First-principles data

magnesium metaborate (C2/c, #15) by HSE06 => calculated minimum vertical gap between the valence and conduction bands 9.05 eV
yttrium pyrogermanate (P2₁/m, #11) by r2SCAN => E_form -2.81 eV per atom
KLaSiSe4 (P21) by the study of doping limits (r²SCAN+rVV10, against HSE06's band edges) => n-type dopability limit below the conduction-band minimum (CBM) 0.85 eV
Y₃GeN₂(101̄0) surface (P6₃/mmc, #194) by r²SCAN+rVV10 => γ_surf 1.33 J m-2
In4Sn3O12 (P-1) by r2SCAN => average volume per atom 12.2 Å3/atom
zircon-type scandium vanadate by HSE06 with spin-orbit coupling where it matters, over all directions => electron effective mass m* 1.08 m₀
Pb₂WO₅(310) surface (C2/m, #12) by r²SCAN+rVV10 => γ_surf 0.48 J m-2
K2In7Bi (P-4m2) by HSE06 with spin-orbit coupling => calculated band gap 0.00 eV
bismuth arsenate (P2₁/c, #14) by r2SCAN => ρ 7.14 g/cm3, decomposition energy (negative if stable) -135 meV per atom, cohesive energy Ec 4.18 eV per atom; vs experimental value: density = 7.14 g/cm³ (monoclinic, 298 K)
Sr₆Pt (Pnma, #62) by r2SCAN => ρ 3.45 g/cm3, decomposition energy (negative if stable) -10 meV per atom, cohesive energy Ec 2.70 eV per atom, density of states at the Fermi level 0.65 per eV per atom
UMg3Ir4 (P4/mmm) by r2SCAN => shear modulus 51 GPa, E 139 GPa
Y₂Cu₂Sn (P4/mbm, #127) by r2SCAN => mean energy for a set of vacant lattice sites 1.38 eV
Dy₃Rh₈Sb₄ (Fm3̄m, #225) by HSE06 (remark: 4f levels left out) => calculated band gap 0.00 eV
NdNi₄Si (Cmmm, #65) by r2SCAN (remark: 4f moments left out) => net magnetization 0.00 μB/atom
Mn₂Ga₂Si (P3̄m1, #164) by r2SCAN => ρ 6.37 g/cm3, decomposition energy (negative if stable) 114 meV per atom, cohesive energy Ec 3.50 eV per atom, density of states at the Fermi level 0.41 per eV per atom
pyrochlore La2Hf2O7 (Fd-3m), (211) surface by r2SCAN => γ_surf 1.85 J m-2
PrRhIn(101̄1) surface (P6̄2m, #189) by r2SCAN => γ_surf 1.18 J m-2
BaCa₇F₁₆ (Fm3̄m, #225) by Slack's formula on r²SCAN's elastic constants => lattice thermal conductivity estimated with the Slack equation at 300 K 2.6 W m⁻¹ K⁻¹
La₄ZnTe₃ (Cmmm, #65) by r²SCAN+rVV10 => average volume per atom 33.0 Å3/atom
CuZn₂GaS₄ (I4̄, #82) by HSE06 => calculated minimum vertical gap between the valence and conduction bands 2.52 eV, calculated band gap including spin-orbit coupling 2.51 eV
Pr₂Mn₄Co₁₃ (R3m, #160) by r2SCAN => K0 122 GPa
norsethite barium magnesium carbonate (R3̄c, #167) by r²SCAN+rVV10 => average volume per atom 12.0 Å3/atom; vs experimental value: BaMg(CO3)2 (R32): volume = 12.21 Å³/atom (diffraction)
Nb2AlC MAX phase (P63/mmc) by r²SCAN+rVV10 => E_form -0.60 eV per atom
La3InO6 (Cmc21), interstitial Al by r²SCAN, against HSE06's band edges => ionization energy of the deepest defect level, measured from the nearer band edge 1.31 eV
GdP₅ (P2₁/m, #11) by r2SCAN => shear modulus 43 GPa, E 106 GPa
ThCr₂Si₂C(102) surface (P4/mmm, #123) by r²SCAN+rVV10 => γ_surf 2.05 J m-2
Dy₂Fe₁₄Al₃(101̄0) surface (R3̄m, #166) by r2SCAN => γ_surf 1.95 J m-2
Pr₄Ni₃Zn(001) surface (Pmm2, #25) by r2SCAN => r2SCAN molecular adsorption energy of NH₃ -0.68 eV
CdZnSe2 (I-42d), (110) surface by the study of adsorption in HSE06 (starting from r²SCAN+rVV10's structures) => energy of oxygen adsorption with the Heyd–Scuseria–Ernzerhof (HSE06) functional 2.58 eV, energy of sulfur adsorption with the Heyd–Scuseria–Ernzerhof (HSE06) functional 0.97 eV, E_ads(O) − E_ads(S) (HSE06) 1.60 eV
Hf₂Cr₂C₃ (C2/m, #12) by r2SCAN => maximum local magnetic moment 1.23 μ_B, μ0M 0.00 T, modulus of the electron spin polarization P(EF) 0.00 %, FM stabilisation energy against the most favourable competing order -30 meV per magnetic atom
Sr₇ZrSi₆O₂₁ (R3̄, #148) by r2SCAN => net magnetization 0.00 μB/atom
YHfSn (I4/mmm) by PBEsol => E_form -0.57 eV per atom